First-principles data

PET-MAD-S 1.6 (machine-learned potential) run on Ga2In3P3SbAs (space group Pm) finished: average volume per atom = 25.7 Å³/atom
PET-OMAD-S (machine-learned potential) run on CsSrBr3 (space group Pnma) finished: average volume per atom = 39.4 Å³/atom
PBEsol run on quartz-type GeO2 finished: average volume per atom = 13.6 Å³/atom [measured: volume 13.53 Å³/atom (diffraction)]
PBEsol run on Si (space group Ia-3) finished: average volume per atom = 18.1 Å³/atom [measured: volume 18.26 Å³/atom (diffraction)]
PBEsol run on Zr2GaSb (zirconium gallium antimonide) (space group Amm2) finished: average volume per atom = 20.4 Å³/atom
r2SCAN run on Ga3AsP2O12 (space group C2) finished: average volume per atom = 13.2 Å³/atom
r2SCAN run on MgCd4HgSe6 (space group Cm) finished: average volume per atom = 28.6 Å³/atom
PBEsol run on MgCdSnGeO6 (space group R3) finished: average volume per atom = 11.0 Å³/atom
PW91 run on Ti-Li compound TiLi (space group P4/nmm) finished: average volume per atom = 18.3 Å³/atom
GFN1-xTB (tight binding) run on Ga2Al5PAs6 (space group Cm) finished: average volume per atom = 22.2 Å³/atom
PET-MAD-S 1.6 (machine-learned potential) run on Pb2Ge2Se2STe3 (space group Cm) (remark: doubtful: it relaxed to a cell whose proportions differ from the given one's by over 8%) finished: average volume per atom = 29.6 Å³/atom
PBEsol run on Pt (space group Fm-3m) finished: average volume per atom = 15.0 Å³/atom [measured: volume 15.08 Å³/atom (diffraction)]